Computed values

Crystal; Space group; Case; Method; Remark; Result; observed
Ca₂ScNbO₆; P4/mmm, no. 123; -; PBEsol; -; computed minimum vertical band gap 1.416 eV; -
Ni₆BSi₂; P6̄2m, no. 189; -; LDA; -; density of states within about 0.2 eV of the Fermi energy 0.422 states/eV per atom; -
BN; F-43m; -0.8% biaxial strain in the (001) plane; GFN1-xTB (tight binding); -; "elastic strain energy 2.015 meV per atom; mean in-plane stress σ∥ (positive = tensile) -6.938 GPa"; -
MgHgZnTe₃; Cm, no. 8; -; MACE-MPA-0+D3(BJ) (machine-learned potential); -; bulk elastic modulus 44 GPa; -
Pb₄S₃Se; -; two-dimensional crystal; rev-vdW-DF2; doubtful; valence band maximum below the vacuum level 4.43 eV; -
LiCuMn₄S₈; F4̄3m, no. 216; on the lattice of LiCuTi4S8; r2SCAN; -; largest atomic spin magnetic moment 3.519 μ_B; -
Ru₂CoCu; Pmmm, no. 47; +3% biaxial strain in the (001) plane, other dimensions held; MACE-MPA-0 (machine-learned potential); -; "elastic strain energy 32.89 meV per atom; mean in-plane stress σ∥ (positive = tensile) 12.49 GPa"; -
TaVO₅; I4mm, no. 107; -; PBEsol; -; E_form -2.43 eV atom⁻¹; -
ScCu₂InO₄; C2/m, no. 12; +1% biaxial strain in the (010) plane; MACE-MPA-0 (machine-learned potential); -; V/N 13.9 Å³/atom; -
Au₂CdSnO₄; P4mm, no. 99; -; optB88-vdW; doubtful: it includes the strain energy of another functional's geometry; E_form -0.47 eV atom⁻¹; -
GaAlO₃; R3̄, no. 148; -; HSE06@PBE; -; computed minimum vertical band gap 6.011 eV; GaAlO3 (alloy, R-3c): band gap = 6.45 eV (film, XPS energy-loss onset)
Na2TiCl6; Fm-3m; -; PET-MAD-S 1.6 (machine-learned potential); -; lowest ω_opt(Γ) (< 0 if imaginary) -82.08 1/cm; -
Mo; Im-3m; -; SevenNet-0 (machine-learned potential); -; bulk elastic modulus 252 GPa; bulk modulus = 273 GPa (bcc, 298 K)
CrMn₃Ge₄; R3, no. 146; -; PET-OMat-S (machine-learned potential); -; V/N 13.9 Å³/atom; -
Sn4S5Se3; Cm; Cm order with 46% unlike pairs; PBE+D3; -; computed minimum vertical band gap 0.891 eV; SnS1.25Se0.75 (alloy, P-3m1): optical gap = 1.71 eV (300 K, piezoreflectance)
GaTe; -; two-dimensional crystal, +0.75% biaxial strain in its plane; HSE06@PBE; -; computed bandgap 1.96 eV; -
Pt2SSe3; P21/m; -1% uniaxial strain along [001]; PBE+D3(BJ); -; V/N 19.2 Å³/atom; -
4H-SiC; P6₃mc, no. 186; at 5 GPa; r2SCAN; -; computed bandgap 2.62 eV; SiC (4H, P63mc) at ambient pressure: band gap = 3.27 eV (298 K)
In2PAs; P3m1; -; PET-OMAD-S+D3(BJ) (machine-learned potential); -; lowest ω_opt(Γ) (< 0 if imaginary) 43.42 1/cm; -
Hf2ZrS6; P-3m1; +1.5% shear strain between [11-20] and [1-100]; PBE+D3(BJ); -; "directionally averaged hole effective mass (harmonic mean) 0.634 m0; elastic strain energy 0.886 meV per atom; shear stress component 0.875 GPa"; -
GeS; -; two-dimensional crystal, on the lattice of GeSe; HSE06@PBE; -; valence band maximum below the vacuum level 5.43 eV; -
PdZnPb₂O₆; R3, no. 146; -; SevenNet-0 (machine-learned potential); -; V/N 13.1 Å³/atom; -
Ga6P2AsSb3; Pm; -0.8% biaxial strain in the (001) plane; PET-MAD-S 1.6 (machine-learned potential); -; "elastic strain energy 1.317 meV per atom; mean in-plane stress σ∥ (positive = tensile) -1.086 GPa"; -
HfNi₂Si₂; I4/mmm, no. 139; -1% uniaxial strain along [001]; MACE-MPA-0 (machine-learned potential); -; "elastic strain energy 0.690 meV per atom; uniaxial tensile stress (negative in compression) -1.625 GPa"; -